Calculations on In2NbSbO8 in Cm with PBEsol yield an electron effective mass of 0.37 m_0.
In the lab, InSe (R3m) shows a band gap of 1.29 eV (γ). Calculations on rhombohedral indium monoselenide with PBE+D3(BJ) yield a computed bandgap of 0.29 eV.
With PBEsol, we obtain for Sr2TiNbO6 in P4/mmm (+3% biaxial strain in the (001) plane, other dimensions held) a N(E) within ~0.2 eV of E<sub>F</sub> of 0.228 states/eV per atom, a strain energy of 28.82 meV atom⁻¹ and a half-trace of the in-plane stress tensor (compression negative) of 11.38 GPa.
As measured, SiC (phase not stated) has a band gap of 3.0 eV (indirect). Calculations on 10H-silicon carbide in P3m1, #156 with HSE06@PBE yield a computed bandgap of 2.96 eV.
Calculations on AlAgSTe in Pmm2, #25 with r2SCAN yield a mass per unit volume of 4.803 g/cc, a mean nearest-neighbor separation of 2.538 Å, an a-axis lattice constant of 4.008 Å, a cell length b of 4.324 Å and a mean Al-site bond distance (CN = 2) of 2.449 Å.
Measurements on Al2Cu (I4/mcm) find a volume of 14.96 Å³/atom (diffraction). With PBEsol, we obtain for C16 Al<sub>2</sub>Cu an atomic volume of 14.7 Å^3/atom.
With PBEsol, we obtain for NiAg<sub>2</sub>Al<sub>5</sub> in Pmm2, #25 ((001) biaxial strain, ε = -1.2%) a N(E) within ~0.2 eV of E<sub>F</sub> of 0.380 states/eV per atom, a strain energy of 1.394 meV atom⁻¹ and a half-trace of the in-plane stress tensor (compression negative) of -1.040 GPa.
With PET-OMat-S (machine-learned potential), we obtain for MgHgSe2 in R3m (+2% biaxial strain in the (10-10) plane, other dimensions held) a strain energy of 6.708 meV atom⁻¹ and a half-trace of the in-plane stress tensor (compression negative) of 1.784 GPa.
Calculations on CdHgZnS3 in P3m1 (-2% biaxial strain in the (0001) plane) with Stillinger-Weber (force field) yield an atomic volume of 22.5 Å^3/atom.
With SevenNet-l3i5 (machine-learned potential), we obtain for MnCoPdNi in Pmm2, #25 ((010) biaxial strain, ε = -1%) (remark: doubtful: it relaxed to a cell whose proportions differ from the given one's by over 8%) a strain energy of 0.874 meV atom⁻¹ and a half-trace of the in-plane stress tensor (compression negative) of -1.212 GPa.
With PBEsol, we obtain for A15 Mo<sub>3</sub>Os in Pm-3n, #223 ((001) biaxial strain, ε = -1.2%) a N(E) within ~0.2 eV of E<sub>F</sub> of 0.987 states/eV per atom, a strain energy of 8.462 meV atom⁻¹ and a half-trace of the in-plane stress tensor (compression negative) of -7.638 GPa.
With PBE, we obtain for Cd<sub>4</sub>Zn<sub>2</sub>Se<sub>3</sub>Te<sub>3</sub> in Cm, #8 (-2.4% strain applied along the [010] axis) an atomic volume of 30.4 Å^3/atom.
With BLYP, we obtain for 2H-gallium antimonide a lowest optical phonon frequency at Γ (imaginary shown as negative) of 42.94 1/cm.
With PBEsol, we obtain for In3ScO6 in R-3 (R-3 order with 50% unlike pairs) a computed bandgap of 2.15 eV.
Calculations on Si<sub>3</sub>CO<sub>8</sub> in C2, #5 with PBE yield an incompressibility of 34 GPa.
Calculations on polydymite (trinickel tetrasulfide) (-1.5% strain applied along the [111] axis) with PET-OMat-S (machine-learned potential) yield a strain energy of 0.802 meV atom⁻¹ and a uniaxial stress (tension positive) of -1.722 GPa.